Formula, Symmetry, Case, Theory, Volume [Å³ per atom], measured
corundum-type indium(III) oxide, -, under biaxial strain of +2% in the (0001) plane, PBEsol+D3(BJ), 13.0, unstrained In2O3 (R-3c): volume = 12.61 Å³/atom (diffraction)
1T-SnSe2, P-3m1, -1.5% biaxial strain in the (0001) plane, DFT (LDA), 24.3, unstrained SnSe2 (P-3m1): volume = 25.73 Å³/atom (diffraction)
A-site-ordered perovskite CaCu3Mn4O12, -, -, DFT (PBE), 9.5, volume = 9.49 Å³/atom (diffraction)
TaWN2, No. 25, under biaxial strain of +1.5% in the (100) plane, PET-OMat-S (machine-learned potential), 10.9, -